DFT results

Crystal, Space group, System, measured, Method, Remark, Result
RbCuC2, P42/mmc, -, -, AM05, -, calculated width of the largest electronic gap close to EF 2.024 eV; calculated E_LUMO − E_HOMO 2.024 eV
YSc2In3N6, P4/mmm, "neutral Sc vacancy, 48-atom cell", -, HSE06, "doubtful: the moment doesn't fit the electron count, so bands are partly filled on this k-mesh", calculated width of the largest electronic gap close to EF 1.110 eV; calculated E_LUMO − E_HOMO 0.000 eV; total spin moment ms of the cell 2 Bohr magnetons; largest local spin magnetic moment μ_spin 0.276 Bohr magnetons
scheelite-type barium molybdate(VI), -, "Sr dopant on a Ba site, dopant: Sr, 12.5%", "BaMoO4 (I41/a): optical gap = 4.43 eV (at an unstated temperature, by optical absorption, on a single crystal)", DD-RSH-CAM, -, calculated width of the largest electronic gap close to EF 7.586 eV; calculated E_LUMO − E_HOMO 7.586 eV
tritin tetraoxide (Sn3O4), #14, "Mo dopant on a Sn site (3-fold site), 1-in-12 replacement", "Sn3O4 (P21/c): band gap = 2.46 eV (powder, nanostructure, UV-vis diffuse reflectance)", HSE06, "doubtful: the moment doesn't fit the electron count, so bands are partly filled on this k-mesh", calculated width of the largest electronic gap close to EF 0.546 eV; calculated E_LUMO − E_HOMO 0.000 eV; total spin moment ms of the cell 2.25 Bohr magnetons; largest local spin magnetic moment μ_spin 1.483 Bohr magnetons
aurous iodide (AuI), #63, "S dopant on an I site, 1-in-16 replacement", -, rVV10, -, calculated width of the largest electronic gap close to EF 1.176 eV; calculated E_LUMO − E_HOMO 0.000 eV
K2NaCoN6O12, #202, -, -, r2SCAN, -, calculated width of the largest electronic gap close to EF 3.006 eV; calculated E_LUMO − E_HOMO 3.006 eV
Ga2Ge2O7, #12, "Al dopant on a Ge site, 1-in-6 replacement", -, PBEsol, doubtful: the cell isn't fully relaxed, calculated width of the largest electronic gap close to EF 2.549 eV; calculated E_LUMO − E_HOMO 0.000 eV
ZrSnS4, C2/m, "neutral Sn interstitial, 36-atom cell", -, HSE06+D3(BJ), -, calculated width of the largest electronic gap close to EF 0.347 eV; calculated E_LUMO − E_HOMO 0.000 eV
BiTeO3I, #14, -, -, DD-r2SCANH, -, calculated width of the largest electronic gap close to EF 4.006 eV; calculated E_LUMO − E_HOMO 4.006 eV
zirconium(III) iodide (ZrI3), #162, "neutral vacancy on the I sublattice, 24 atoms per supercell", -, TASK, -, calculated width of the largest electronic gap close to EF 0.946 eV
MgZn3S4, #215, -, "Zn0.75Mg0.25S (alloy, P63mc): band gap = 3.95 eV (film, 300 K, optical transmission)", PBE0-1/3, -, calculated width of the largest electronic gap close to EF 4.876 eV; calculated E_LUMO − E_HOMO 4.876 eV
Sn2GeSi2, #1, "P dopant on a Sn site (site 2 of 4), 1-in-12 replacement", -, HSE06, -, calculated width of the largest electronic gap close to EF 0.473 eV; calculated E_LUMO − E_HOMO 0.000 eV
MgMn2SnO6, #146, "neutral vacancy on the Mn sublattice (site 1 of 2), 40 atoms per supercell", -, PBEsol, -, calculated width of the largest electronic gap close to EF 0.377 eV; calculated E_LUMO − E_HOMO 0.000 eV
Rb3FeO3, C2/m, "N substituting for O (5-fold site), 1 in 12", -, B3LYP, -, calculated width of the largest electronic gap close to EF 2.158 eV; calculated E_LUMO − E_HOMO 2.158 eV; total spin moment ms of the cell 1 Bohr magnetons; largest local spin magnetic moment μ_spin 3.790 Bohr magnetons
CoVO4, #63, "Se dopant on an O site (2-fold site), 1-in-24 replacement", -, HSE06, -, calculated width of the largest electronic gap close to EF 1.673 eV; calculated E_LUMO − E_HOMO 1.673 eV
orthorhombic dicadmium stannate, -, "Se dopant on an O site (5-fold site), 1-in-16 replacement", -, HSE12, -, calculated width of the largest electronic gap close to EF 1.728 eV; calculated E_LUMO − E_HOMO 1.728 eV
KMgAgSe2, #67, -, -, PBEsol, -, calculated width of the largest electronic gap close to EF 1.804 eV; calculated E_LUMO − E_HOMO 1.804 eV
BaHfN2, #129, "P dopant on a N site (6-fold site), 1-in-16 replacement", "undoped BaHfN2 (P4/nmm): band gap = 2.17 eV (polycrystal, optical absorption edge)", r2SCAN50, -, calculated width of the largest electronic gap close to EF 4.555 eV; calculated E_LUMO − E_HOMO 4.555 eV
Si2GeSn, #10, -, -, HSE06, -, calculated width of the largest electronic gap close to EF 0.266 eV; calculated E_LUMO − E_HOMO 0.266 eV
P2S5, C2/c, "Si substituting for P, 1 in 8", -, HSE06+D3(BJ), doubtful, calculated width of the largest electronic gap close to EF 1.274 eV
Rb4Au2SbBi, Amm2, "Mn substituting for Au, 1 in 8", -, RS-DDH, doubtful, calculated width of the largest electronic gap close to EF 0.701 eV
Mg2CuTeO6, P1, "neutral Mg vacancy (5-fold site), 30-atom cell", -, DSH, doubtful, calculated width of the largest electronic gap close to EF 2.674 eV
Zn3SSe2, Cm, -, -, optB86b-vdW, -, calculated width of the largest electronic gap close to EF 1.329 eV; calculated E_LUMO − E_HOMO 1.329 eV
Sr2AlGeAs, P-1, "Sn substituting for Ge, 1 in 6", -, SOGGA11, -, calculated width of the largest electronic gap close to EF 0.259 eV; calculated E_LUMO − E_HOMO 0.259 eV
Ga2S2Te, #109, "Ge dopant on a S site, 1-in-16 replacement", -, PBE0, -, calculated width of the largest electronic gap close to EF 3.192 eV; calculated E_LUMO − E_HOMO 3.192 eV
GaAl2B2N5, #44, "Zn dopant on a Ga site, 1-in-5 replacement", -, B1WC, "doubtful: the run may have ended in a false, metastable or unconverged electronic or spin state", calculated width of the largest electronic gap close to EF 2.925 eV; calculated E_LUMO − E_HOMO 0.000 eV; total spin moment ms of the cell 0.500 Bohr magnetons; largest local spin magnetic moment μ_spin 0.161 Bohr magnetons
Ga5AlN5As, #143, "neutral vacancy on the N sublattice (site 3 of 3), 36 atoms per supercell", -, r2SCAN0, -, calculated width of the largest electronic gap close to EF 1.403 eV; calculated E_LUMO − E_HOMO 1.358 eV; total spin moment ms of the cell 1 Bohr magnetons; largest local spin magnetic moment μ_spin 0.142 Bohr magnetons
YOCl, R-3m, -, -, r2SCAN+D3(BJ), -, calculated width of the largest electronic gap close to EF 4.789 eV; calculated E_LUMO − E_HOMO 4.789 eV
In2Ga4Te3S3, -, "Sb dopant on a Te site (next to 1 Ga and 2 In) in a sheet, dopant: Sb, 16.7%", -, LDA, -, calculated width of the largest electronic gap close to EF 0.619 eV; calculated E_LUMO − E_HOMO 0.000 eV
Ca2MnSbO6, #11, "Pt dopant on a Mn site, 1-in-4 replacement", -, r2SCAN+rVV10, not the ground state, calculated width of the largest electronic gap close to EF 0.298 eV; calculated E_LUMO − E_HOMO 0.000 eV
Cs2SrSn2Se4, #12, -, -, HSE06, -, calculated width of the largest electronic gap close to EF 1.224 eV; calculated E_LUMO − E_HOMO 1.224 eV
vacancy-ordered double perovskite potassium hexachlorotitanate(IV), -, "neutral Cu interstitial defect, 36 atoms per supercell", -, PBEsol, -, calculated width of the largest electronic gap close to EF 0.791 eV; calculated E_LUMO − E_HOMO 0.000 eV